DFT results

Within HSE06 hybrid DFT, Lu3CuGeS7 (No. 173) (at 2.5 GPa) is found to have a volume of 19.0 A^3/atom.
Within HSE06 hybrid DFT, Cu5Zn4Ga (P4/mmm) is found to have an electronic DOS in a window of about ±0.2 eV centered on the Fermi energy of 0.192 states/eV per atom.
Within HSE06 hybrid DFT, Hf4TeS (P-6m2) (P-6m2 order with 0% unlike pairs) is found to have an electronic DOS in a window of about ±0.4 eV centered on the Fermi energy of 0.308 states/eV per atom.
Within GGA-PBEsol, K2MnS2 (Ibam) (+1.5% uniaxial strain along [100], other dimensions held) is found to have a magnetic moment per atom of 1.00 μ_B/atom.
Within r2SCAN+D3(BJ), PS3F (No. 7) (+1.2% biaxial strain in the (100) plane) is found to have a volume of 22.6 A^3/atom.
Within GGA-PBEsol, Ag4Ni4Bi (No. 139) is found to have an electronic DOS in a window of about ±0.2 eV centered on the Fermi energy of 0.975 states/eV per atom, a DOS spin polarization near EF of -6.92 %, a VRH shear modulus G of 38.31 GPa, a Young's modulus (Voigt–Reuss–Hill average) of 104.9 GPa, an elastic constant C11 of 200.3 GPa and an elastic constant C12 of 81.66 GPa.
Within MS-PBEl, Zr3NbCN3 (No. 123) is found to have a volume of 11.9 A^3/atom.
Within GGA-PBEsol, CaFeNiSi2 (No. 119) (-3% biaxial strain in the (001) plane) is found to have an electronic DOS in a window of about ±0.2 eV centered on the Fermi energy of 0.469 states/eV per atom, a strain energy Es of 21.63 meV atom⁻¹ and an average in-plane stress (σxx + σyy)/2 (tensile > 0) of -7.952 GPa.
BaAsO3 (No. 225) was studied in HSE06 hybrid DFT, where its mass per unit volume equals 6.688 g cm⁻³, its mean nearest-neighbour (NN) spacing equals 2.096 angstrom, its lattice parameter a equals 8.025 angstrom and its average As-site bond length (6 nearest neighbors) equals 2.006 angstrom.
Within r2SCAN meta-GGA, VPb2 (No. 70) (on the lattice of TaPb2) is found to have a magnetic moment per atom of 0.72 μ_B/atom.
Within GGA-PBEsol, ZrCuAl (No. 74) (-3% uniaxial strain along [010]) is found to have a volume of 15.6 A^3/atom.
GeC (No. 194) (-1.2% uniaxial strain along [0001]) was studied in evGW0@r2SCAN, where its calculated direct gap Eg,dir equals 0.932 eV.
B2 NiMn (Pm-3m) was studied in r2SCAN meta-GGA, where its volume equals 12.5 A^3/atom. Experimentally, it has a volume of 13.23 Å³/atom (diffraction).
Cs2TiI3Cl3 (No. 42) was studied in r2SCAN meta-GGA, where its volume equals 38.4 A^3/atom.
Co7Pd (P-6m2) (+1% biaxial strain in the (10-10) plane) was studied in MACE-MPA-0 (machine-learned potential), where its strain energy Es equals 2.451 meV atom⁻¹ and its average in-plane stress (σxx + σyy)/2 (tensile > 0) equals 3.342 GPa.
Within GGA-PBEsol, wurtzite-derived Mg2PN3 (+1.2% biaxial strain in the (100) plane) is found to have a calculated band-gap energy of 3.50 eV. As measured, unstrained Mg2PN3 (Cmc21) has a band gap of 5.3 eV (powder, N K-edge X-ray emission and absorption spectroscopy).
NbIr (No. 10) was studied in SCAN, where its electronic DOS in a window of about ±0.2 eV centered on the Fermi energy equals 0.917 states/eV per atom.
Within r2SCAN+rVV10, Co4PdNi (No. 187) is found to have an electronic DOS in a window of about ±0.2 eV centered on the Fermi energy of 0.604 states/eV per atom, a DOS spin polarization near EF of -55.11 % and a largest atomic spin magnetic moment of 1.947 μB.
C4GeSi7 (P3m1) was studied in DFT-LDA (remark: doubtful: it includes the strain energy of another functional's geometry), where its ΔHf equals 0.70 eV atom⁻¹.
Cd2HfTiO6 (R3) (-1.5% uniaxial strain along [0001]) was studied in r2SCAN meta-GGA, where its strain energy Es equals 1.438 meV atom⁻¹ and its uniaxial stress (+ tensile, − compressive) equals -2.334 GPa.
Within HSE06 hybrid DFT, Mg6S5Se (No. 12) is found to have a lattice parameter a of 6.409 angstrom, a b lattice parameter of 11.10 angstrom, a cell length c of 6.407 angstrom, a mass per unit volume of 2.975 g cm⁻³, a mean nearest-neighbour (NN) spacing of 2.578 angstrom and a β (conventional cell) of 109.5 deg.
HgLi2AcBi2 (No. 164) was studied in r2SCAN meta-GGA, where its calculated band-gap energy equals 0.00 eV.
Within PET-OMat-S (machine-learned potential), AgBiTe2 (No. 122) is found to have a volume of 39.2 A^3/atom. Experiment gives AgBiTe2 (P-3m1) a volume of 29.89 Å³/atom (diffraction).
ordered Mg0.5Zn0.5S (No. 160) was studied in GGA-PBEsol, where its ΔHf equals -1.11 eV atom⁻¹.